Experimentally, I2O5 (P21/c) has a density of 4.98 g/cm³ (298 K). r²SCAN+rVV10 gives I2O5 (#43) a density of 5.09 g/cm3, a decomposition energy ΔEd (compound minus competing phases) of 75 meV per atom and a cohesive energy of 2.66 eV per atom.
r²SCAN+U predicts that NiSeO3·H2O (Ama2) has a formation energy from the elements of -1.10 eV per atom.
r²SCAN+U predicts that Ge2VO6 (#136) has a magnetic moment of 0.00 μ_B/atom.
r²SCAN+rVV10 predicts that NaAl3P2Se2 (#115) has a formation energy from the elements of -0.94 eV per atom.
When K3BS3 (P21/c) is measured, the volume is 25.76 Å³/atom (diffraction). r²SCAN predicts that K3BS3 (#160) has an average volume per atom of 29.8 Å3/atom.
r²SCAN predicts that intermetallic LaNiAl2 (#65) has a density of 5.12 g/cm3, a decomposition energy ΔEd (compound minus competing phases) of 73 meV per atom, a cohesive energy of 4.48 eV per atom and a density of states at the Fermi level of 0.71 per eV per atom.
r²SCAN with spin-orbit coupling, self-consistent predicts that intermetallic BaMgMnBi2 (#156) has a MAE per unit volume K in r2SCAN with self-consistent spin-orbit coupling of 0.14 MJ/m³ and a MAE per magnetic atom (r2SCAN, self-consistent) of 0.149 meV.
r²SCAN+rVV10 predicts that Zn3Se3·8H2O (#4) has a calculated smallest valence-to-conduction band separation at the same k-point of 2.21 eV.
GGA-PBE gives Fe2Cr3S6 (iron chromium sulfide) (#148) an average volume per atom of 15.5 Å3/atom.
r²SCAN+U gives K2FeAuF6 (potassium iron gold fluoride) (#225) an average volume per atom of 16.3 Å3/atom.
r²SCAN+U gives Co3F10 (P-1) a largest atom-resolved magnetic moment of 3.09 μ_B, a Js of 0.21 T and an energy by which FM order is favored over the best competing order of -88 meV per magnetic atom.
r²SCAN predicts that LiNiSn (F-43m) has an average volume per atom of 17.2 Å3/atom.
HSE gives Ra2DyBiO6 (radium dysprosium bismuth oxide) (#225) (remark: 4f levels left out) a calculated smallest valence-to-conduction band separation at the same k-point of 3.78 eV.
r²SCAN gives CsPO3 (#14) a density of 3.77 g/cm3, a decomposition energy ΔEd (compound minus competing phases) of -93 meV per atom and a cohesive energy of 4.97 eV per atom.
r²SCAN gives Na3Sr2IrO6 (C2/m) a formation energy from the elements of -1.92 eV per atom.
Measurements on Sr2YRuO6 (P21/c) find an ordered moment of 1.85 μB (for Ru, at a low temperature). r²SCAN+rVV10 gives double perovskite Sr2YRuO6 a largest atom-resolved magnetic moment of 1.59 μ_B, a Js of 0.00 T and an energy by which FM order is favored over the best competing order of -37.7 meV per magnetic atom.
r²SCAN predicts that KSmSn (P4/nmm) has a density of 4.09 g/cm3 and a decomposition energy ΔEd (compound minus competing phases) of 118 meV per atom.
r²SCAN gives Cs2Li3In3O7 (cesium lithium indium oxide) (#157) a magnetic moment of 0.00 μ_B/atom.
r²SCAN+rVV10 predicts that K2MoBr6 (potassium molybdenum bromide) (#128) has a largest atom-resolved magnetic moment of 1.48 μ_B, a Js of 0.00 T and an energy by which FM order is favored over the best competing order of -7 meV per magnetic atom.
r²SCAN gives NbCrGe (niobium chromium germanide) (#189) a largest atom-resolved magnetic moment of 2.68 μ_B, a Js of 0.59 T and a magnitude of the spin polarisation P at the Fermi energy of 69 %.
r²SCAN predicts that YFe2Si2 (yttrium iron silicide) (#139) (spin polarisation off) has a density of 5.78 g/cm3, a cohesive energy of 5.05 eV per atom and a density of states at the Fermi level of 0.70 per eV per atom.
As measured, BiSbTeSe2 (alloy, R-3m) has a band gap of 0.16 eV (300 K, onset of infrared transmittance). HSE gives BiSbTeSe2 (#160) a calculated smallest valence-to-conduction band separation at the same k-point of 0.77 eV.
GGA-PBE predicts that ErIrGe (erbium iridium germanide) (#62) has a density of 12.90 g/cm3 and a density of states at the Fermi level of 0.34 per eV per atom.
r²SCAN predicts that Fe3Cr5O12 (iron chromium oxide) (#146) has a Js of 0.12 T and an energy by which FM order is favored over the best competing order of -164 meV per magnetic atom.
GGA-PBE predicts that LiYMgNiAl2 (#63) has a formation energy from the elements of -0.41 eV per atom.
r²SCAN+U gives FeRhO3 (iron rhodium oxide) (#161) a density of 6.61 g/cm3.
r²SCAN gives Hf2N (hafnium nitride) (#164) a formation energy from the elements of -1.36 eV per atom.
r²SCAN predicts that CsGaTe2 (I-4m2) has a formation energy from the elements of -0.81 eV per atom.
r²SCAN predicts that YPtSi (yttrium platinum silicide) (#44) has an average volume per atom of 18.9 Å3/atom.
r²SCAN+rVV10 gives Fe(CN)2 (#162) an average volume per atom of 12.6 Å3/atom.
As measured, V2GaC (P63/mmc) has a density of 6.39 g/cm³ (theoretical density from lattice parameters). r²SCAN gives V2GaC MAX phase a density of 6.48 g/cm3, a cohesive energy of 5.54 eV per atom and a density of states at the Fermi level of 0.58 per eV per atom.
r²SCAN predicts that Li2HfO3 (lithium hafnium oxide) (#15) has a G of 69 GPa and a tensile modulus of 173 GPa.